phenacite-type trigermanium tetranitride, -0.5% equibiaxial strain in (0001) / HSE06@PBE / calculated band-gap energy 3.70 eV
WAl2 [Fm-3m], on the lattice of TaAl2 / PBE / DOS within ~0.2 eV of EF 1.222 states/eV per atom / Fermi-surface average of vF 3.372 10⁵ m/s
manganese monotelluride [Fm-3m], collinear AFM, moments changing sign from one (111) plane to the next / PBEsol / unit-cell parameter a 5.659 Å / mass density 6.691 g/cc / mean nearest-neighbor separation 2.829 Å [measured: MnTe (α, NiAs type, P63/mmc): density = 6.062 g/cm³ (298 K, X-ray unit cell volume)]
Ti3Nb2N5 [R-3m], -0.8% equibiaxial strain in (10-10) / PBEsol / perpendicular strain ε⊥ along the (10-10) normal 0.675 %
MgCu2N2 [P-3m1] / PBE+D3 (remark: doubtful: it includes the strain energy of another functional's geometry) / formation energy from the elements 0.22 eV/atom
B2 CuZr / PET-OMat-S (machine-learned potential) / formation energy from the elements -0.12 eV/atom
TaVN2 [P-6], external pressure of 3 GPa / PET-OMAD-S (machine-learned potential) / atomic volume 10.1 Å³/atom
MnNiTi2O6 [R3] / rigid-ion Morse (force field) / atomic volume 10.5 Å³/atom
In2Ga3P5 [R3m] / PW91 / formation energy from the elements -0.32 eV/atom
Pb2Si4CGe5 [P3m1] / PBE / formation energy from the elements 0.42 eV/atom
Y3AlO6 [R3] / SevenNet-0 (machine-learned potential) (remark: without LO-TO splitting) / highest Γ-point phonon frequency 616 cm^-1
SnSiO4 [Pc] / PET-MAD-S 1.6 (machine-learned potential) / atomic volume 17.3 Å³/atom
GaGe [I-4m2] / PBEsol / atomic volume 18.1 Å³/atom
Pb3Zr2SnO9 [Pm] / HSE06 / calculated smallest direct gap 4.147 eV
Na2AlBC2 [P-6m2] / PET-MAD-S 1.6 (machine-learned potential) / atomic volume 12.4 Å³/atom
PdInSn2 [P-3m1], +1.2% equibiaxial strain in (10-10) / revPBE / calculated band-gap energy 0.00 eV
ScGa2AlO6 [R3], ordered R3 structure with 23% unlike-atom pairs / SevenNet-l3i5 (machine-learned potential) / formation energy from the elements -2.51 eV/atom
Li2TaNbO6 [C2], -1% equibiaxial strain in (100) / PBEsol / CBM effective mass 1.46 m₀
Ga2TeSe [P-6m2], under uniaxial strain of -0.8% in the [1-100] direction / PBEsol+D3(BJ) / calculated band-gap energy 0.21 eV [measured: GaTe0.5Se0.5 (alloy, monoclinic, C2/m): band gap = 1.8 eV (nanostructure, photoluminescence)]
CdZnGa4O8 [F-43m] / SevenNet-l3i5 (machine-learned potential) / B0 164 GPa
alpha-ditantalum carbide [P-3m1] / PBE / electronic DOS g(EF) 0.233 states/eV per atom / Fermi-surface average of vF 4.290 10⁵ m/s
Ta3W2Pt5 [P4/mmm], -0.75% biaxial strain in the (001) plane / PET-OMAD-S (machine-learned potential) / atomic volume 15.3 Å³/atom
MgAg2 [Fd-3m] / PBEsol / polycrystalline Poisson's ratio ν (Hill average) 0.342 / polycrystalline longitudinal sound velocity 4.192 km s⁻¹ / transverse sound velocity vt of the polycrystalline aggregate 2.053 km s⁻¹ / Debye temperature from elastic constants 258.3 K
ZrMoN2 [P-6m2], external pressure of 7.5 GPa / PBEsol / ΔV/V -2.320 %
gadolinium(III) nitride [Fm-3m] / WC / total magnetic moment per atom 3.50 Bohr magnetons per atom [measured: saturation moment per atom = 3.3 μB (0 K)]
Na2AuNbO4 [P-6m2] / SCAN (remark: doubtful: the k-mesh, or the interpolation on it, may be too coarse) / DOS within ~0.2 eV of EF 0.153 states/eV per atom
Au2CuSn3 [C2/m], -2.4% biaxial strain in the (100) plane / r2SCAN / DOS within ~0.4 eV of EF 0.347 states/eV per atom / strain energy 11.54 meV/atom / half-trace of the in-plane stress tensor (compression negative) -3.568 GPa
L21 LuAu2In / revTPSS / DOS within ~0.2 eV of EF 0.391 states/eV per atom / Fermi-surface average of vF 8.958 10⁵ m/s
Mg5ZnO6 [C2/m], under uniaxial strain of -1.2% in the [100] direction / HSE06@PBE / calculated smallest direct gap 5.825 eV
PdAl2Ge2 [P-3m1] / LDA / DOS within ~0.2 eV of EF 0.332 states/eV per atom
Cr4ZnSiC2 [P-6m2] / SevenNet-l3i5 (machine-learned potential) / atomic volume 10.9 Å³/atom
Co3NiSi4 [R3], -2% biaxial strain in the (0001) plane / GFN1-xTB (tight binding) / atomic volume 11.5 Å³/atom